Computed values

rigid-ion Morse (force field) gives BaCaTi2O6 (P4mm, tetragonal) (-1.5% biaxial strain in the (001) plane) (remark: doubtful: it relaxed to a cell whose proportions differ from the given one's by over 8%) a volume of 11.9 Å³/atom.
DFT-r2SCAN gives Cs4Ge3S3 (Fmm2) (at 0.5 GPa) a density of states within about 0.2 eV of the Fermi level of 0.262 states/eV per atom.
DFT-PBE gives Al<sub>3</sub>Sc<sub>5</sub>N<sub>8</sub> (P2/m, #10) (Pm site ordering, fraction of unlike pairs = 54%) a mean electron effective mass of 0.23 m_e.
GW (G0W0 from PBE) gives Si<sub>3</sub>Ge<sub>2</sub>Sn (P3m1, #156) a computed band gap of 0.61 eV.
PET-OMat-S (machine-learned potential) gives Si<sub>3</sub>N<sub>2</sub>P<sub>2</sub> (P2<sub>1</sub>/m, #11) a shear modulus (Hill average) of 63.29 GPa and a Young's modulus (Hill average) of 156.6 GPa.
DFT (LDA) predicts that an isolated sheet of ZnIn<sub>2</sub>S<sub>4</sub> (ZIS) (remark: doubtful) has a work function of 6.68 eV.
DFT-PBEsol gives Bi<sub>2</sub>YO<sub>4</sub>Cl (P4/mmm, #123) (+2.25% uniaxial deformation along [001], cell otherwise fixed) a hole mass (harmonic mean over directions) of 0.894 m_e, an energy relative to the unstrained cell of 2.465 meV/atom and a uniaxial stress, positive in tension of 2.056 GPa.
AM05 predicts that CoAl<sub>2</sub>Ru (Fm-3m, #225) (pressure: 20 GPa) has a computed band gap of 0.00 eV.
DFT (LDA) gives IrTiSi<sub>4</sub> (Amm2, #38) a density of states within about 0.2 eV of the Fermi level of 0.465 states/eV per atom.
DFT-PBEsol gives PbSi2C3 (I-4m2) an elastic constant C33 of 277.1 GPa and an elastic constant C44 of 141.4 GPa.
revPBE gives Al<sub>2</sub>Na<sub>2</sub>SiGe (P4mm, #99) a density of states within about 0.2 eV of the Fermi level of 0.151 states/eV per atom.
DFT-r2SCAN predicts that Sn<sub>2</sub>CdMgO<sub>6</sub> (Cm, #8) (-3% uniaxial deformation along [100]) (remark: doubtful) has a hole mass (harmonic mean over directions) of 4.802 m_e.
GW (G0W0 from PBE) gives BiCoZr (F-43m, #216) (-1.5% uniaxial deformation along [110]) a computed band gap of 1.17 eV.
MACE-MPA-0 (machine-learned potential) predicts that ZnSe (zinc selenide) (ε<sub>biax</sub> = -3% in the (001) plane) has a lowest optical phonon at the zone centre (negative if imaginary) of 196.7 cm⁻¹.
DFT-r2SCAN predicts that TaIrO4 (P21/c) (at 20 GPa) has a lattice constant a of 4.902 Å, a lattice constant b of 4.859 Å, a lattice constant c of 4.876 Å, a density of 12.50 g/cm³, a mean distance to the nearest neighbour of 1.979 Å and a shortest distance from Ta to its first shell of neighbours of 1.964 Å.
DFT-PBEsol gives ZnMg<sub>3</sub>O<sub>4</sub> (R-3m, #166) (pressure: 6 GPa) a mean electron effective mass of 0.35 m_e.
PBE0 predicts that Pb2TiHfO6 (P4/mmm) has a computed band gap of 3.57 eV.
PET-OMat-S+D3(BJ) (machine-learned potential) gives AlGa<sub>3</sub>Zn<sub>2</sub>O<sub>8</sub> (R-3m, #166) (ε<sub>biax</sub> = -0.75% in the (0001) plane) a volume of 10.3 Å³/atom.
DFT-PBEsol gives ScInGa2O6 (Cm) (+1% biaxial strain in the (001) plane) a mean electron effective mass of 0.30 m_e.
LAK predicts that InBP2 (P-4m2) (+1% biaxial strain in the (001) plane) has a volume of 18.6 Å³/atom.
revTPSS predicts that AlTi<sub>6</sub>Sb (P-6m2, #187) (pressure: 7.5 GPa) has a density of states within about 0.2 eV of the Fermi level of 0.983 states/eV per atom.
DFT-PBEsol gives InCd<sub>3</sub> (Pm-3m, #221) (remark: without LO-TO splitting) a highest zone-center phonon frequency of 123 cm-1.
DFT-PBEsol gives Ga<sub>2</sub>BiLaO<sub>6</sub> (P-3m1, #164) a computed band gap of 2.19 eV.
DFT-r2SCAN predicts that wurtzite tin carbide (remark: doubtful) has a static dielectric constant of 12.9.
DFT-PBEsol predicts that Al<sub>3</sub>Ag (P-6m2, #187) has a density of states within about 0.2 eV of the Fermi level of 0.321 states/eV per atom and a mean Fermi velocity of 10.69 10⁵ m/s.
DFT-PBE gives ZnSiN<sub>2</sub> (zinc silicon nitride) (R3m, #160) a volume of 10.8 Å³/atom.
DFT-PBEsol predicts that CuSrSb (P6<sub>3</sub>/mmc, #194) has a volume of 25.1 Å³/atom.
r2SCAN+rVV10 gives Ta<sub>2</sub>ZrHfSe<sub>8</sub> (P2/m, #10) a density of states within about 0.4 eV of the Fermi level of 0.332 states/eV per atom.
PET-OMat-S (machine-learned potential) gives PdGe (palladium monogermanide) (I-4m2, #119) a volume of 17.5 Å³/atom. As measured, PdGe (Pnma) has a volume of 15.75 Å³/atom (diffraction).
SevenNet-l3i5+D3(BJ) (machine-learned potential) gives CaNaBO<sub>3</sub> (C2/c, #15) a shear modulus (Hill average) of 27.92 GPa, a Young's modulus (Hill average) of 73.62 GPa, a Poisson's ratio (Hill average) of 0.319, a longitudinal speed of sound in a polycrystal of 6.153 km/s, a transverse speed of sound in a polycrystal of 3.175 km/s and an elastic Debye temperature of 460.0 K.
PET-MAD-S 1.6 (machine-learned potential) predicts that Re3B (Cmcm) (at 15 GPa) has a volume of 11.8 Å³/atom. As measured, Re3B (Cmcm) at ambient pressure has a volume of 12.21 Å³/atom (diffraction).
DFT-PBE predicts that GeSiO<sub>4</sub> (C222<sub>1</sub>, #20) has a density of 2.979 g/cm³, a mean distance to the nearest neighbour of 1.655 Å, a lattice constant a of 7.181 Å, a lattice constant b of 7.190 Å, a lattice constant c of 7.114 Å and a mean distance from the Ge site to its 4 nearest neighbours of 1.754 Å.